Computed values

[r2SCAN+rVV10] SbAs (R3m): atomic volume = 25.9 Å3/atom [experiment: SbAs (R-3m): volume = 25.35 Å³/atom (diffraction)]
[DFT (LDA)] 2H-SiGe: electron effective mass = 0.27 m₀
[B3LYP] GaAlAsP (Pmm2, orthorhombic), P = 4.5 GPa: calculated energy gap = 2.44 eV
[MACE-MPA-0 (machine-learned potential)] In2YAlN4 (I-4): elastic stiffness coefficient c44 = 64.16 GPa, VRH Poisson's ratio = 0.331, longitudinal wave speed c_L in a polycrystal = 5.837 km/s, polycrystalline transverse sound velocity = 2.932 km/s, Debye temperature from elastic constants = 396.2 K
[DFT-PBE] wurtzite GaN (P63mc, hexagonal), +1% (0001) biaxial strain: atomic volume = 12.1 Å3/atom [experiment: unstrained GaN (P63mc): volume = 11.52 Å³/atom (diffraction)]
[revTPSS] AlBAs2 (Pmma, orthorhombic) (remark: doubtful: it includes the strain energy of another functional's geometry): enthalpy of formation = 0.39 eV atom⁻¹
[PBE+D3(BJ)] ZrS2 (P42/nmc): enthalpy of formation = -1.49 eV atom⁻¹ [experiment: ZrS2 (P-3m1): formation enthalpy = -576.9 kJ/mol (at 298 K)]
[PBE+D3(BJ)] W3MoS2Se6 (P3m1, trigonal), uniaxial strain ∥ [1-100]: -1%: strain energy E_s = 1.275 meV/atom, uniaxial stress (tension positive) = -2.058 GPa
[DFT-r2SCAN] Pb3ZrTi2O9 (P4mm, tetragonal): calculated min. direct gap = 2.381 eV
[DFT-r2SCAN] Ba6SiGeO10 (I-42m), +0.5% biaxial strain in the (110) plane: length of lattice vector a = 7.309 Å, unit cell dimension c = 11.52 Å, ρ = 5.856 g/cm³, average nearest-neighbor distance ⟨d_NN⟩ = 2.142 Å, shortest bond length from Si to its first coordination sphere = 1.648 Å, d_max from Si to its first coordination shell = 1.649 Å
[DFT (LDA)] W4S3Se3Te2 (P3m1, trigonal): harmonic average of the effective mass of holes over crystal directions = 0.763 m₀
[DFT-PBEsol] GdGaAl2O6 (Cm, monoclinic): ρ = 5.403 g/cm³, average nearest-neighbor distance ⟨d_NN⟩ = 1.843 Å, length of lattice vector a = 12.53 Å, lattice constant b = 3.175 Å, unit cell dimension c = 5.923 Å, β angle of the conventional unit cell = 100.4 deg
[GFN1-xTB (tight binding)] 4H-SiC: structural energy difference relative to the R3m form = -396.9 meV/atom
[RPBE] HfZr3O8 (Pmm2, orthorhombic), ε = -2.4% along [010], all other strain components zero (remark: doubtful): harmonic average of the effective mass of holes over crystal directions = 1.181 m₀
[DFT-PBEsol] Zr4Al2CN (P-3m1, trigonal), uniaxial strain ∥ [11-20]: -3%: atomic volume = 16.3 Å3/atom
[SevenNet-l3i5+D3(BJ) (machine-learned potential)] HfZr2TiO8 (I-42m, tetragonal), uniaxial strain ∥ [100]: +1.5%: atomic volume = 11.2 Å3/atom
[PET-MAD-S 1.6 (machine-learned potential)] Ge3N4 (P31c): enthalpy of formation = -0.19 eV atom⁻¹ [experiment: Ge3N4 (phase not stated): formation enthalpy = -65.3 kJ/mol (298 K)]
[PBE+D3(BJ)] PbHgSe2 (P-6m2, hexagonal): ρ = 6.955 g/cm³, average nearest-neighbor distance ⟨d_NN⟩ = 2.723 Å, length of lattice vector a = 4.332 Å, average distance from the Hg site to its 3 nearest neighbors = 2.584 Å
[r2SCAN+D3(BJ)] ZrSnSe4 (C2/m, monoclinic), uniaxial strain ∥ [001]: -1%: strain energy E_s = 0.626 meV/atom, uniaxial stress (tension positive) = -0.786 GPa
[rev-vdW-DF2] Si3C2 (R3m), -1.5% biaxial strain in the (0001) plane: calculated energy gap = 0.00 eV
[HSE06@PBE] Sn2S3Se (Ima2), -1% biaxial strain in the (001) plane: calculated min. direct gap = 1.464 eV
[revPBE] Zn2GaAl3 (Pmmm, orthorhombic), P = 3 GPa: atomic volume = 18.3 Å3/atom
[DFT-PBEsol] K2AgRuF6 (Fm-3m, cubic): atomic volume = 16.0 Å3/atom
[DFT-PBEsol] orthorhombic Sb2O3 (Pccn, orthorhombic), +0.5% (010) biaxial strain: harmonic average of the effective mass of holes over crystal directions = 0.848 m₀, strain energy E_s = 0.152 meV/atom, average in-plane stress (tensile positive) = 0.384 GPa
[DFT-PBEsol] LiAgGa2 (Fm-3m, cubic), in the LiPdGa2 lattice: wavenumber of the lowest-lying optical phonon at the Brillouin zone centre (negative if imaginary) = 156.3 cm-1
[DFT-PBE] FePtPdNi (Pmmm, orthorhombic), uniaxial strain ∥ [010]: -1%: magnetic moment = 1.18 μ_B/atom
[MACE-MPA-0 (machine-learned potential)] La3BiO4Cl4 (I4mm, tetragonal): enthalpy of formation = -2.84 eV atom⁻¹
[DFT-PBEsol] W2MoS4Se2, sheet, +1.5% biaxial strain in its plane: calculated energy gap = 1.54 eV
[DFT-PBEsol] tetragonal LaC2 (I4/mmm): DOS within ~0.2 eV of E_F = 0.332 states/eV per atom, ⟨v_F⟩ = 7.460 10⁵ m/s
[DFT-PBE] τ-AlMn (P4/mmm): magnetic moment = 1.17 μ_B/atom
[PBE0@PBE] K2HgF2Cl2 (I4/mmm, tetragonal): calculated min. direct gap = 5.707 eV
[DFT-PBEsol] Pt2IrNiSi4 (Pm, monoclinic) (remark: doubtful: it includes the strain energy of another functional's geometry): enthalpy of formation = -0.69 eV atom⁻¹